Simulation summary

We ran r2SCAN+U on Cr2UO6 in P-31m and found that its K0 is 219 GPa.

When Ti6VO12 in R-3 is calculated with r2SCAN, the K0 is 198 GPa.

When Nd3B2N4 in Immm, orthorhombic is calculated with PBEsol, the K0 is 160 GPa.

When Nb6PdPt in Pm-3, cubic is calculated with r2SCAN, the K0 is 206 GPa.

When A15 Nb3Al in Pm-3n is calculated with r2SCAN, the K0 is 168 GPa. Experiment gives it a bulk modulus of 177 GPa (powder).

When Pt2SeS in P-4m2 is calculated with r2SCAN+rVV10, the K0 is 135 GPa.

When Ho2TaPt9 in P4/mmm, tetragonal is calculated with r2SCAN, the K0 is 217 GPa.

When Ca2Mn2As2O in C2/m, monoclinic is calculated with r2SCAN, the K0 is 63 GPa.

When Cu2HgGeSe3S in Cm, monoclinic is calculated with r2SCAN+rVV10, the K0 is 70 GPa.

When V2WMo in Fm-3m is calculated with r2SCAN, the K0 is 248 GPa.

When LaMg3Sb3 in R-3, rhombohedral is calculated with r2SCAN+rVV10, the K0 is 43 GPa.

We ran r2SCAN on fergusonite LaNbO4 in C2/c, monoclinic and found that its K0 is 102 GPa. In the lab, it shows a bulk modulus of 111 GPa.

We ran r2SCAN on Li5GaGe2O8 in P21, monoclinic and found that its K0 is 80 GPa.

We ran r2SCAN+U on Ruddlesden-Popper Sr3Cr2O7 and found that its K0 is 150 GPa.

We ran r2SCAN on K2NpO4 in I4/mmm, tetragonal and found that its K0 is 65 GPa.

When Gd3AlO6 in Cmc21, orthorhombic is calculated with r2SCAN, the K0 is 147 GPa.

When ZnHfF6 in R-3, rhombohedral is calculated with r2SCAN+rVV10, the K0 is 25 GPa.

We ran r2SCAN+rVV10 on Cu2CdSiTe2Se2 in Fmm2 and found that its K0 is 62 GPa.

We ran r2SCAN+U on LiMn(CO3)2 in P-1 and found that its K0 is 74 GPa.

We ran r2SCAN on Ag2InGaTe2Se2 in C2 and found that its K0 is 47 GPa.

We ran r2SCAN+rVV10 on Ti2SiC in P63/mmc and found that its K0 is 178 GPa.

We ran r2SCAN on Y3Ni2Al9 in Immm, orthorhombic and found that its K0 is 92 GPa.

When Li6Mn2O7 in C2/c, monoclinic is calculated with r2SCAN+U, the K0 is 128 GPa.

When Ba3Au3Zn in C2/m, monoclinic is calculated with r2SCAN, the K0 is 34 GPa.